DFT results

PET-OMAD-S (machine-learned potential) predicts that orthorhombic cadmium zinc oxide (CdZn2O3) (No. 44) (+0.75% biaxial strain in the (100) plane) has a volume of 13.2 Å³/atom. PW91 predicts that cubic intermetallic AgCuNiSn (No. 216) has a volume of 15.5 Å³/atom. Experiment gives MnSe (P63mc) a volume of 24.70 Å³/atom (diffraction). SevenNet-0 (machine-learned potential) gives rhombohedral MnSe (manganese(II) selenide) (No. 166) a volume of 20.0 Å³/atom. r2SCAN meta-GGA gives orthorhombic AgInPBr (No. 24) (at 4 GPa) a volume of 26.0 Å³/atom. In experiments on Ag5PS4Cl2 (Amm2), the volume is 21.53 Å³/atom (diffraction). DFT (PBE) gives orthorhombic Ag5PS4Cl2 (No. 38) a volume of 22.1 Å³/atom. SevenNet-0 (machine-learned potential) predicts that Sn2S3Se (Ima2) (+2% biaxial strain in the (001) plane) has a volume of 26.1 Å³/atom. DFT (PBE) gives monoclinic Ir3Ni5Ge2Si6 (No. 6) (-1% biaxial strain in the (001) plane) a volume of 13.5 Å³/atom. r²SCAN+rVV10 gives trigonal intermetallic PtPb2 (No. 164) a volume of 26.1 Å³/atom.